DFT results

Within DFT-r2SCAN, PdPtZn$_{6}$ (space group Fmmm) is found to have a volume of 14.1 Å³ per atom. Ho$_{3}$ONSe$_{2}$ (space group C2/m) was studied in DFT-r2SCAN, where its volume equals 20.3 Å³ per atom. MoNiPt2 (space group Pmmn) was studied in DFT-r2SCAN, where its volume equals 14.1 Å³ per atom. Within r2SCAN+U, Li4NiPdO6 (space group C2) is found to have a volume of 8.4 Å³ per atom. Within r2SCAN+rVV10, AgGaSnSe$_{4}$ (space group I-4) is found to have a volume of 26.7 Å³ per atom. Within DFT-r2SCAN, Au$_{4}$AlP$_{10}$ (space group R3m) is found to have a volume of 18.8 Å³ per atom. In experiments on CaMn2O4 (Pbcm), the volume is 10.84 Å³/atom (280 K, diffraction). Within r2SCAN+U, CaMn$_{2}$O$_{4}$ (space group Cmcm) is found to have a volume of 10.7 Å³ per atom. Experimentally, C10H8O2 (P-1) has a volume of 9.27 Å³/atom (295 K, diffraction). C$_{10}$H$_{8}$O$_{2}$ (space group P-1) was studied in r2SCAN+rVV10, where its volume equals 9.2 Å³ per atom. Sr$_{6}$MgPd (space group Amm2) was studied in DFT-r2SCAN, where its volume equals 45.3 Å³ per atom. Within DFT-r2SCAN, Zr$_{2}$IrAu (space group Amm2) is found to have a volume of 19.4 Å³ per atom. Within DFT-r2SCAN, NaTi3S6 (space group R-3) is found to have a volume of 21.5 Å³ per atom. ordered Cs$_{2.5}$Na$_{0.5}$As (space group P6$_{3}$/mmc) was studied in r2SCAN+rVV10, where its volume equals 45.6 Å³ per atom. Within r2SCAN+rVV10, CsAuI$_{2}$Cl (space group I4/mmm) is found to have a volume of 36.9 Å³ per atom. La$_{2}$Cu$_{4}$AuGe$_{3}$ (space group P-4m2) was studied in DFT-r2SCAN, where its volume equals 18.4 Å³ per atom. Within DFT-r2SCAN, ZrMnAl$_{2}$ (space group Cmcm) is found to have a volume of 17.0 Å³ per atom. HfTiPd$_{2}$Sn$_{2}$ (space group Pm) was studied in DFT-r2SCAN, where its volume equals 20.4 Å³ per atom.